Calculated properties

Li2ZnSiS4 in I-4
functional: r²SCAN+rVV10
elastic shear modulus: 23 GPa
Young's modulus (Y): 61 GPa

Bi7Cs3Se12 in Cm
functional: r²SCAN+rVV10
elastic shear modulus: 18 GPa
Young's modulus (Y): 45 GPa

Ga4Zn4Cu4Y in I4/mmm
functional: r²SCAN
elastic shear modulus: 71.1 GPa
Young's modulus (Y): 176 GPa

Sr3Si2As4 in C2/c
functional: r²SCAN
elastic shear modulus: 32 GPa
Young's modulus (Y): 78 GPa

Sn4Ni2Co in C2/m
functional: r²SCAN
elastic shear modulus: 55 GPa
Young's modulus (Y): 143 GPa

Ir3Lu2Si5 in Ibam
functional: r²SCAN
elastic shear modulus: 65 GPa
Young's modulus (Y): 174 GPa

NiSrN in Pnma
functional: r²SCAN
elastic shear modulus: 37 GPa
Young's modulus (Y): 96 GPa

ordered In0.5Ga0.5O in R-3m
functional: r²SCAN
elastic shear modulus: 83 GPa
Young's modulus (Y): 211 GPa

LaBa3O4 in R-3m
functional: r²SCAN+rVV10
elastic shear modulus: 44 GPa
Young's modulus (Y): 115 GPa

La6Rh3Pd in R3
functional: r²SCAN
elastic shear modulus: 8 GPa
Young's modulus (Y): 23 GPa

Pd2Y3 in R-3
functional: r²SCAN+rVV10
elastic shear modulus: 10 GPa
Young's modulus (Y): 27 GPa

γ-Fe2SiO4
functional: r²SCAN+U
elastic shear modulus: 66 GPa
Young's modulus (Y): 178 GPa
lab value: shear modulus = 73.6 GPa (ultrasonic interferometry); Fe2SiO4 (Pnma): Young's modulus = 141 GPa (296 K, from the bulk modulus and Poisson's ratio measured by Chung)